- orthorhombic Sn2MgO4 (No. 74), neutral Sn_{Mg}, 28-atom host supercell: PBE+D3(BJ) computed widest band gap in the vicinity of the Fermi level 1.000 eV, computed gap between the highest occupied and lowest unoccupied levels 1.000 eV
- monoclinic ordered Ge0.375Si0.625 (No. 8): LAK computed widest band gap in the vicinity of the Fermi level 1.102 eV, computed gap between the highest occupied and lowest unoccupied levels 1.102 eV
- monoclinic Si6ON7 (No. 6), dopants close together: HSEsol computed widest band gap in the vicinity of the Fermi level 3.644 eV, computed gap between the highest occupied and lowest unoccupied levels 3.644 eV
- trigonal Rb3As5O9 (No. 157): HSE06@PBE computed widest band gap in the vicinity of the Fermi level 4.205 eV, computed gap between the highest occupied and lowest unoccupied levels 4.205 eV
- trigonal ordered Ga0.75Al0.25As (No. 156), neutral V_{As} (site 4 of 4), 32-atom host supercell: HSE06 hybrid DFT computed widest band gap in the vicinity of the Fermi level 0.292 eV, computed gap between the highest occupied and lowest unoccupied levels 0.000 eV [experiment: Ga0.75Al0.25As (alloy, F-43m): band gap 1.81 eV (film, 300 K, direct, reflectivity)]
- orthorhombic SnHfPb2O6 (No. 38), N_{O} (site 5 of 5), dopant: N, 16.7%: WC computed widest band gap in the vicinity of the Fermi level 1.252 eV, computed gap between the highest occupied and lowest unoccupied levels 0.000 eV
- Janus SnSSe (P3m1), P substituting for Se, under +0.75% of biaxial strain in the (0001) plane, 16.7% P: HSE06 hybrid DFT (remark: doubtful) computed widest band gap in the vicinity of the Fermi level 0.304 eV, total spin moment per cell 0.999 Bohr magnetons [experiment: SnSSe (alloy, P-3m1): band gap 1.59 eV (nanostructure, diffuse reflectance)]
- monoclinic ordered CuIn0.5Al0.5O2 (No. 10): HSE06 hybrid DFT computed widest band gap in the vicinity of the Fermi level 2.527 eV, computed gap between the highest occupied and lowest unoccupied levels 2.527 eV
- hexagonal Na3Sb: PW91 computed widest band gap in the vicinity of the Fermi level 0.439 eV, computed gap between the highest occupied and lowest unoccupied levels 0.439 eV [experiment: band gap 1.1 eV (hexagonal, n-type photocathode)]
- monoclinic ordered SnS1.25Se0.75 (No. 6): HSE06@PBE computed widest band gap in the vicinity of the Fermi level 1.211 eV, computed gap between the highest occupied and lowest unoccupied levels 1.211 eV [experiment: SnS1.25Se0.75 (alloy, P-3m1): optical gap 1.71 eV (300 K, piezoreflectance)]
- rhombohedral ordered Cd0.5Zn0.5Se0.5Te0.5 (No. 160), neutral Zn_{Te}, 28-atom host supercell: PBE+D4 (remark: doubtful: the moment doesn't fit the electron count, so bands are partly filled on this k-mesh) computed widest band gap in the vicinity of the Fermi level 0.992 eV, computed gap between the highest occupied and lowest unoccupied levels 0.000 eV
- trigonal ordered Ga0.5Al0.5BN2 (No. 156): HSE06@PBE computed widest band gap in the vicinity of the Fermi level 4.890 eV, computed gap between the highest occupied and lowest unoccupied levels 4.890 eV